Simulation summary

| formula | space group | theory | volume [Å³ per atom] | measured |
|---|---|---|---|---|
| CsCd(NO₂)₃ (cesium cadmium nitrite) | #146 | DFT-PBE | 15.9 | volume = 14.77 Å³/atom (diffraction) |
| Nd₂O₂Te (neodymium oxytelluride) | #139 | DFT-PBE | 21.6 | volume = 20.75 Å³/atom (diffraction) |